Computed values

rhombohedral SiTiN2 [#166]; PET-MAD-S 1.6 (machine-learned potential); compression modulus 258 GPa
cubic CaF2, at 10 gigapascals; PET-MAD-S 1.6 (machine-learned potential); lattice thermal conductivity (κxx + κyy + κzz)/3 at 300 K 19.28 W m⁻¹ K⁻¹; direction-averaged lattice contribution to the thermal conductivity at 300 K with every element isotopically pure 19.47 W m⁻¹ K⁻¹ [observed: CaF2 (Fm-3m) at ambient pressure: thermal conductivity 9.7 W/(m K) (Kodak Irtran 3)]
B1 KF, at 10 gigapascals; AM05; volume per atom 15.8 Å³/atom [observed: KF (Fm-3m) at ambient pressure: volume 19.11 Å³/atom (diffraction)]
tetragonal ordered Mg0.5Zn0.5F2 [#109]; PBE+D3(BJ) (remark: doubtful); mh* (harmonic average over directions) 2.882 m0
tetragonal PtS, at 4 gigapascals; PBEsol; volume per atom 17.8 Å³/atom [observed: PtS (P42/mmc) at ambient pressure: volume 18.36 Å³/atom (diffraction)]
rock-salt LaTe [#225]; PET-OMAD-S (machine-learned potential); compression modulus 78 GPa [observed: bulk modulus 60.6 GPa]
NaZnAs [P4/nmm]; PET-OMAD-S+D3(BJ) (machine-learned potential); ΔEf -0.40 eV per atom
TaWMo2 [Fm-3m]; r2SCAN; electronic DOS in a window of about ±0.2 eV centered on the Fermi energy 0.432 states/eV per atom; mean Fermi velocity ⟨vF⟩ 7.652 10⁵ m/s; Voigt–Reuss–Hill shear modulus 120.5 GPa; VRH-averaged elastic modulus E 314.5 GPa; c11 479.7 GPa; c12 163.4 GPa
CsCl-type HfRu; PBE+SOC (remark: doubtful); mean Fermi velocity ⟨vF⟩ 6.218 10⁵ m/s
cubic SrF2 [#225], biaxially strained by -1.6% in the (001) plane; PET-OMat-S (machine-learned potential); min. optical phonon freq. at Γ (imag. as negative) 211.3 cm⁻¹; lattice thermal conductivity (κxx + κyy + κzz)/3 at 300 K 8.014 W m⁻¹ K⁻¹; κL (⊥ c, 300 K) 7.697 W m⁻¹ K⁻¹; c-axis phonon thermal conductivity κph at T = 300 K 8.648 W m⁻¹ K⁻¹; direction-averaged lattice contribution to the thermal conductivity at 300 K with every element isotopically pure 8.025 W m⁻¹ K⁻¹ [observed: unstrained SrF2 (Fm-3m): thermal conductivity 9.9 W/(m K) (295 K), thermal conductivity 0.1 W/(cm K), or 10 W/(m K); unstrained SrF2 (cubic, Fm-3m): thermal conductivity 8.3 W/(m K) (single crystal, 300 K)]
lithium fluoride (LiF), biaxially strained by +2% in the (111) plane; PBEsol; theoretical energy gap 8.71 eV [observed: unstrained LiF (rock salt, Fm-3m): band gap 13.7 eV (mostly low-temperature values)]
trigonal ordered Ga0.5Al0.5N [#156]; PET-OMAD-S (machine-learned potential); volume per atom 10.9 Å³/atom
cubic intermetallic LiRuIn2 [#225]; PBEsol; c44 77.42 GPa; VRH Poisson's ratio 0.315; longitudinal wave speed cL in a polycrystal 4.499 km/s; transverse sound velocity vt of the polycrystalline aggregate 2.338 km/s; Debye temperature from elastic constants 305.5 K
cubic intermetallic NbWMo2 [#225]; PBE; volume per atom 16.4 Å³/atom
rock-salt TiC [#225]; PBE; volume per atom 10.2 Å³/atom [observed: volume 10.13 Å³/atom (diffraction)]
hexagonal ordered Si0.5Ge0.5 [#187], biaxially strained by -1.2% in the (10-10) plane; Tersoff (force field); strain energy Es 3.651 meV/atom; average in-plane stress (σxx + σyy)/2 (tensile > 0) -2.326 GPa